Computed values

- OsAsPo [P21/c]: HSE06 calculated band gap 1.2 eV
- cubic BeThF6 [Fm-3m, no. 225]: r2SCAN calculated band gap 7.3 eV
- orthorhombic HgBr2 [Cmc21, no. 36]: r2SCAN+D4 calculated band gap 2.8 eV; vs measured: band gap 3.6 eV (diffuse reflectance)
- rhombohedral Fe(OH)3 [R-3, no. 148]: r2SCAN+rVV10 calculated band gap 1.9 eV